First-principles data

ScYAl2N4 (P-42m) by DFT-PBEsol -> calculated density 3.872 g/cm3, mean distance to the closest neighbouring atom 1.997 angstrom, cell length a 4.699 angstrom, lattice constant c 4.737 angstrom, average Y-site bond length (4 nearest neighbors) 2.194 angstrom
TiGe2S2O4 (P1), constrained to the SnGe2S2O4 lattice by DFT-r2SCAN -> mean distance to the closest neighbouring atom 1.858 angstrom, average Ti-site bond length (2 nearest neighbors) 1.787 angstrom
BaTi2O5 (C2/m), ε_biax = -1.5% in the (001) plane by DFT-PBE -> computed Eg 1.92 eV [experiment: BaTi2O5 (C2): optical gap = 3.4 eV (roughly, at an unstated temperature, from the optical absorption edge, on a single crystal)]
KCuTiN2 (P-4m2), +1% (001) biaxial strain, out-of-plane dimension fixed by DFT-PBEsol -> computed Eg 0.91 eV
AuAg9In2 (P4/mmm), ε_biax = +1.2% in the (100) plane by DFT (LDA) (remark: doubtful) -> electronic density of states near the Fermi level (within about 0.4 eV) 0.250 states/eV per atom
Zn2SeTe (P2), -1.2% biaxial strain in the (100) plane by MACE-MPA-0 (machine-learned potential) -> strain energy 2.247 meV/atom, avg. in-plane stress (+ = tension) -1.264 GPa
cubic CaNbO3 by DFT-PBEsol -> formation energy from the elements -2.75 eV atom⁻¹
SiGe (P63/mmc) by DFT (LDA) -> speed of sound (longitudinal, polycrystalline) 5.136 km/s, vt (polycrystal) 2.530 km/s, ΘD (elastic) 326.6 K
LiAlBr4 (Cmmm) by DFT (LDA) -> directionally averaged hole effective mass (harmonic mean) 0.970 m0
Mg2Cd3Hg3Te8 (P222) by PET-OMAD-S+D3(BJ) (machine-learned potential) -> formation energy from the elements -0.30 eV atom⁻¹
MgZnO2 (P3m1) by SevenNet-0 (machine-learned potential) -> volume 12.3 Å3/atom
MnP-type PdSi (Pnma), ε_biax = +1.6% in the (010) plane by DFT-r2SCAN -> electronic density of states near the Fermi level (within about 0.2 eV) 0.252 states/eV per atom
YScSi2O7 (C2) by DFT-PBEsol -> directionally averaged hole effective mass (harmonic mean) 2.276 m0
La4ZnAs4O (P-43m), ε_biax = +3% in the (001) plane by SevenNet-l3i5+D3(BJ) (machine-learned potential) -> strain energy 14.43 meV/atom, avg. in-plane stress (+ = tension) 2.988 GPa
B2 WMo by rSCAN (remark: doubtful: it includes the strain energy of another functional's geometry) -> relative energy vs. the Ama2 polymorph -93.88 meV/atom
Sr2Fe2O5 (P4/mmm), spins alternating (100) planes by DFT-PBE -> volume 12.9 Å3/atom [experiment: Sr2Fe2O5 (Ima2): volume = 13.57 Å³/atom (diffraction)]